ordered Ta₀.₅Nb₀.₅C (R3̄m) by PBEsol -> volume 11.0 Å^3/atom
rocksalt lanthanum antimonide by r²SCAN -> volume 35.3 Å^3/atom [experiment: volume = 34.35 Å³/atom (diffraction)]
AgCuPdAl (F-43m) by PET-MAD-S 1.6 (machine-learned potential) -> volume 14.3 Å^3/atom
Pb₃SeO₆ (Cmcm), at p = 6 GPa by r2SCAN+rVV10 -> volume 16.4 Å^3/atom
PtCoNiSi₆ (I4mm) by SCAN -> volume 13.6 Å^3/atom
NiFe (Fmmm) by EAM (force field) -> volume 11.3 Å^3/atom [experiment: NiFe (P4/mmm): volume = 11.49 Å³/atom (diffraction)]
TaMoS₄ (C2/m), uniaxial [010] strain of -1.5% by PBE+D3(BJ) -> volume 17.8 Å^3/atom
Sn5Se2Te3 (R-3m), -2.4% uniaxial strain along [0001] by PET-MAD-S 1.6 (machine-learned potential) -> volume 30.2 Å^3/atom
K₂LuAuI₆ (Fm3̄m) by PET-OMat-S (machine-learned potential) -> volume 42.9 Å^3/atom
NiAs-type chromium antimonide (P6₃/mmc), +3.6% biaxial strain parallel to (101̄0) by PBEsol -> volume 20.1 Å^3/atom [experiment: unstrained CrSb (P63/mmc): volume = 19.88 Å³/atom (diffraction)]
CdZnSeO (I2₁2₁2₁) by PBE -> volume 19.5 Å^3/atom
Al₂O₃ (aluminum oxide) (R3m) by PBEsol -> volume 9.1 Å^3/atom [experiment: Al2O3 (R-3c): volume = 8.53 Å³/atom (diffraction)]